DyFeO3 orthoferrite: theory against experiment

Volume
- measured: 11.31 Å³/atom (293 K, diffraction)
- calculated, r²SCAN+U: 11.24 Å³/atom
- calculated, LDA: 9.77 Å³/atom
- calculated, revPBE: 11.67 Å³/atom
- calculated, r2SCAN: 11.17 Å³/atom
- calculated, RPBE: 11.76 Å³/atom
- calculated, HSE06+D3: 10.95 Å³/atom
- calculated, PBE0: 11.18 Å³/atom
- calculated, BLYP: 11.81 Å³/atom
- calculated, PBEsol: 10.93 Å³/atom
- calculated, PBE: 11.41 Å³/atom
- calculated, r²SCANh: 11.12 Å³/atom
- calculated, HSE06: 11.18 Å³/atom
- calculated, r²SCAN+D4: 11.09 Å³/atom
- calculated, r²SCAN0: 11.05 Å³/atom

Formation energy
- measured: -1379 kJ/mol, or -2.858 eV/atom (formation enthalpy, compiled experimental thermochemistry)
- measured: -1370 kJ/mol, or -2.839 eV/atom (formation enthalpy, 298.15 K, solid-state electrochemical cells and DSC)
- calculated, revPBE+D3: -2.425 eV/atom
- calculated, HSEsol: -2.858 eV/atom
- calculated, PBE0: -2.789 eV/atom
- calculated, r2SCAN: -2.841 eV/atom
- calculated, LDA: -2.761 eV/atom
- calculated, revPBE: -2.281 eV/atom
- calculated, HSE06: -2.77 eV/atom
- calculated, PBE+D3: -2.497 eV/atom
- calculated, PBEsol: -2.502 eV/atom
- calculated, r²SCAN+D3: -2.876 eV/atom
- calculated, RPBE: -2.271 eV/atom
- calculated, HSE06+D3: -2.849 eV/atom
- calculated, PBE+U: -2.898 eV/atom
- calculated, PBE: -2.425 eV/atom

Static dielectric constant
- measured: 24.2 (along b, 2 K, LCR meter at 27 kHz)
- calculated, r²SCAN, with HSE06's ε∞: 28.1
- calculated, revPBE+D3: 45.9
- calculated, PBE: 53
- calculated, PBE0: 25.6
- calculated, B3LYP: 31.2
- calculated, r²SCAN+rVV10, with HSE06's ε∞: 26.8
- calculated, revPBE: 53.8
- calculated, HSE06: 25.6
- calculated, r²SCAN+U and HSE06: 23.5
- calculated, HSE06+D3: 23.4
- calculated, RPBE: 54.7
- calculated, PBE+D3: 49.6
- calculated, HSEsol: 24.1
- calculated, PBEsol: 56.3